Simulation summary

Compound & Symmetry & Case & Theory & Remark & Result & experiment \\
\hline
orthorhombic HAlO2 & Pmn2_1, No. 31 & - & PET-OMAD-S (machine-learned potential) & - & Voigt–Reuss–Hill shear modulus 152.3 GPa; isotropic Young's modulus in the Voigt–Reuss–Hill (VRH) scheme 353.0 GPa; Poisson's ratio (Voigt–Reuss–Hill average) 0.159; speed of sound (longitudinal, polycrystalline) 10.28 km/s; S-wave velocity of the polycrystalline material 6.547 km/s; Debye temperature ΘD from the average sound velocity 1120 K & shear modulus 145.2 GPa (single crystal, Brillouin scattering), longitudinal speed of sound 10.04 km/s (single crystal, 295 K, Brillouin scattering), transverse speed of sound 6.41 km/s (single crystal, 295 K, Brillouin scattering) \\
MgTe & Fm-3m & - & PBE+D3 & - & enthalpy of formation -0.9 eV per atom & MgTe (wurtzite, P63mc): formation enthalpy -209.2 kJ/mol (298 K) \\
cubic potassium tantalate & - & - & HSE06@PBE & - & computed Eg 4.0 eV & band gap 3.6 eV (perovskite) \\
double perovskite cesium sodium yttrium chloride & - & - & r2SCAN & - & ρ_calc 3.173 g/cc; mean nearest-neighbor separation 2.872 Å; lattice parameter a 10.73 Å; average Y-site bond length (6 nearest neighbors) 2.627 Å & a = 10.732 Å (elpasolite (cubic K2NaAlF6 type), powder X-ray diffraction) \\
YAg & Pm-3m & - & PBEsol & - & volume per atom 23 Å³/atom & volume 23.52 Å³/atom (diffraction) \\
trigonal InB2N2P & P3m1, No. 156 & - & PBEsol & - & electron band mass 0.22 m0 & - \\
tetragonal TiAgCuAl & P4mm, No. 99 & - & EAM (force field) & - & Voigt–Reuss–Hill shear modulus 31.61 GPa; isotropic Young's modulus in the Voigt–Reuss–Hill (VRH) scheme 85.94 GPa; elastic stiffness c11 167.3 GPa; elastic stiffness c12 66.83 GPa; elastic stiffness c13 90.59 GPa; elastic stiffness c33 104.2 GPa & - \\
tetragonal ordered AlAs0.5Sb0.5 & P-4m2, No. 115 & - & PET-OMat-S (machine-learned potential) & - & Voigt–Reuss–Hill shear modulus 32.92 GPa; isotropic Young's modulus in the Voigt–Reuss–Hill (VRH) scheme 82.94 GPa; elastic stiffness c11 107.8 GPa; elastic stiffness c12 22.32 GPa; elastic stiffness c13 42.36 GPa; elastic stiffness c33 88.02 GPa & - \\
AlB2-type vanadium diboride & - & pressurized to 5 GPa & PBEsol & - & lattice parameter a 2.967 Å; c lattice constant 2.966 Å; ρ_calc 5.327 g/cc; mean nearest-neighbor separation 1.897 Å; minimum distance from V to its nearest neighbors 2.266 Å; largest V–ligand distance in the first coordination shell 2.266 Å & VB2 (AlB2 type, P6/mmm) at ambient pressure: a = 2.998, c = 3.057 Å; VB2 (hexagonal, P6/mmm) at ambient pressure: density 5.1 g/cm³ (X-ray) \\
NiAs-type PtSb & - & - & PBEsol & - & density of states within about 0.2 eV of the Fermi energy 0.443 states/eV per atom; mean Fermi velocity ⟨vF⟩ 8.053 10⁵ m/s; Voigt–Reuss–Hill shear modulus 35.25 GPa; isotropic Young's modulus in the Voigt–Reuss–Hill (VRH) scheme 97.64 GPa; elastic stiffness c11 180.8 GPa; elastic stiffness c12 121.9 GPa & - \\
NaCl-type scandium antimonide & - & - & PBE & - & volume per atom 25 Å³/atom & volume 24.87 Å³/atom (diffraction) \\
tetragonal Ti2ZrC3 & I4/mmm, No. 139 & - & PET-OMAD-S (machine-learned potential) & without LO-TO splitting & highest phonon wavenumber at q = 0 (without LO–TO splitting) 675 cm^-1 & - \\
BaAlSiH & P3m1 & -2.4% uniaxial strain along [0001], other dimensions held & GW (G0W0@PBE) & - & computed min. direct gap 1.614 eV & - \\
tetragonal TiNbC2 & P4/nmm, No. 129 & 2/2 SL & WC & - & computed Eg 0.0 eV & - \\
tetragonal ZrVC2 & P4/mmm, No. 123 & - & PET-OMAD-S (machine-learned potential) & - & bulk modulus 253 GPa & - \\
wurtzite boron nitride & - & - & r2SCAN+rVV10 & - & computed Eg 5.7 eV & BN (hexagonal, P63/mmc): band gap 5.8 eV (direct) \\
RhCuAl2 & P4/mmm & - & r2SCAN & - & Debye temperature ΘD from the average sound velocity 473.4 K & - \\
tetragonal Ag2CuIn & I-4m2, No. 119 & - & PET-MAD-S 1.6 (machine-learned potential) & without LO-TO splitting & highest phonon wavenumber at q = 0 (without LO–TO splitting) 169 cm^-1 & - \\
LaCu2Si2 & I4/mmm & - & PBEsol & - & phonon-induced electrical resistivity parallel to the basal plane at room temperature 12.40 μΩ cm; phonon-limited resistivity along the c axis at room temperature 11.77 μΩ cm; EPC constant λ 0.267; mean free path le of conduction electrons at room temperature 13.30 nm & - \\
C15 ZrMo2 & Fd-3m & +2.4% biaxial strain in the (001) plane & PBE & - & volume per atom 19 Å³/atom & unstrained ZrMo2 (Fd-3m): volume 18.20 Å³/atom (diffraction) \\
hcp scandium & - & pressurized to 1.5 GPa & PBEsol & - & ΔV/V -2.448 % & - \\
Ca2ZnP2 & I4/mmm & - & PBE & - & directionally averaged hole effective mass (harmonic mean) 0.417 m0 & - \\
copper & - & -0.8% equibiaxial strain in (001) & PBEsol & - & density of states within about 0.2 eV of the Fermi energy 0.298 states/eV per atom; mean Fermi velocity ⟨vF⟩ 10.86 10⁵ m/s; orientationally averaged unscreened plasma frequency 9.117 eV; bare in-plane plasma frequency ωp,ab 9.113 eV; c-axis Drude plasma frequency 9.124 eV; orientationally averaged ρλ figure of merit 6.480 10⁻¹⁶ Ω m² & unstrained Cu (Fm-3m): plasma energy 9 eV (approximate, Drude plasma energy), plasma energy 9.3 eV (optical constants), plasma energy 8.88 eV (Drude fit to measured dielectric function) \\
hexagonal diamond tin & P6_3/mmc, No. 194 & - & PBEsol & without LO-TO splitting & highest phonon wavenumber at q = 0 (without LO–TO splitting) 188 cm^-1 & Sn (β-Sn, I41/amd): highest zone-centre phonon 126.6 cm⁻¹ (Γ5 mode, zero-pressure value of fit to pressure data, Raman spectroscopy) \\
aluminum arsenide & - & uniaxial strain ε = -3.6% along [110] & r2SCAN & - & volume per atom 22 Å³/atom & unstrained AlAs (F-43m): volume 22.67 Å³/atom (diffraction) \\
tetragonal LuNi2Ge2 & I4/mmm, No. 139 & - & PBEsol & - & lowest optical-branch frequency at the BZ center (negative for an imaginary mode) 76.38 cm^-1 & - \\
cubic rhenium trioxide & - & pressurized to 20 GPa & SCAN & - & computed Eg 0.0 eV & ReO3 (Pm-3m) at ambient pressure: band gap 0 eV (metallic, no gap) \\
NbAl & I41/amd & - & PBEsol & - & density of states within about 0.2 eV of the Fermi energy 0.547 states/eV per atom; mean Fermi velocity ⟨vF⟩ 4.373 10⁵ m/s; orientationally averaged unscreened plasma frequency 4.246 eV; bare in-plane plasma frequency ωp,ab 3.581 eV; c-axis Drude plasma frequency 5.333 eV; orientationally averaged ρλ figure of merit 13.27 10⁻¹⁶ Ω m² & - \\
tetragonal Ti2NbCN2 & I4/mmm, No. 139 & - & r2SCAN & doubtful & c-axis Drude plasma frequency 3.977 eV & - \\
3C-silicon carbide & - & - & HSE06 & - & computed Eg 2.3 eV & band gap 2.36 eV (3C, approximate) \\
hexagonal cobalt(II) telluride & P6_3/mmc, No. 194 & - & PBEsol & - & phonon-induced electrical resistivity parallel to the basal plane at room temperature 17.37 μΩ cm; phonon-limited resistivity along the c axis at room temperature 20.47 μΩ cm; EPC constant λ 0.354; mean free path le of conduction electrons at room temperature 5.972 nm & - \\
CaCN2 & R-3m & +1.6% biaxial strain in the (0001) plane & PET-OMAD-S (machine-learned potential) & - & strain energy Es 2.408 meV per atom; half-trace of the in-plane stress tensor (compression negative) 1.646 GPa & - \\